{"formula": "Ra2LaPaO6", "sg": "Fm-3m", "xc": "HSE", "volume per atom [Å^3/atom]": 18.7}
{"formula": "BaSi₃P₂Se₄", "sg": "C2, #5", "xc": "r²SCAN", "volume per atom [Å^3/atom]": 25.2}
{"formula": "Co₃Fe₃O₈", "sg": "Cm, #8", "xc": "r²SCAN", "volume per atom [Å^3/atom]": 10.1}
{"formula": "CsMnCl₃", "sg": "R-3m, #166", "xc": "GGA-PBE", "volume per atom [Å^3/atom]": 28.9, "expt.": "volume = 27.94 Å³/atom (diffraction)"}
{"formula": "Nb₃O₅Cl₅", "sg": "P1, #1", "case": "ISPIN = 1", "xc": "r2SCAN+rVV10", "volume per atom [Å^3/atom]": 19.8}
{"formula": "KYbMg₂O₄", "sg": "P4/mmm, #123", "xc": "r²SCAN", "volume per atom [Å^3/atom]": 13.4}
{"formula": "NaSbO₃", "sg": "Im-3, #204", "xc": "r²SCAN", "volume per atom [Å^3/atom]": 11.4, "expt.": "NaSbO3 (R-3): volume = 12.92 Å³/atom (diffraction)"}
{"formula": "Li₂Fe₃F₈", "sg": "P-1, #2", "xc": "r2SCAN+U", "volume per atom [Å^3/atom]": 11.2}